First-principles data

- Ca1 Ge1 H1 Ni1 [P4/nmm, tetragonal]: PBE mean atomic volume 15.5 Å3/atom; vs expt.: volume = 15.52 Å³/atom (diffraction)
- CsVCl3 (cesium trichlorovanadate(II)) [P63/mmc, hexagonal], transition: Néel: r2SCAN+U+rVV10 fit to orders, mean field molecular-field Néel point (fit to ordered spin states) 508 K
- Sc3NiCuSi [P21/m]: r²SCAN crystallographic density Dx 4.49 g/cm³, energy above the convex hull of competing phases 42 meV per atom, cohesive energy of the solid 4.76 eV/atom, total DOS at the Fermi energy 0.57 per eV per atom
- iron vanadium sulfide FeV2S4 [C2/m, monoclinic], double counting: fixed, kelvin: 600: PBEsol+DMFT at 600 K with a fixed double counting, paramagnetic Eg (DMFT, paramagnetic) 0.0 eV, largest screened local moment along one axis from paramagnetic DMFT 2.8 μB, maximum instantaneous local moment along a single axis (DMFT) 2.97 μB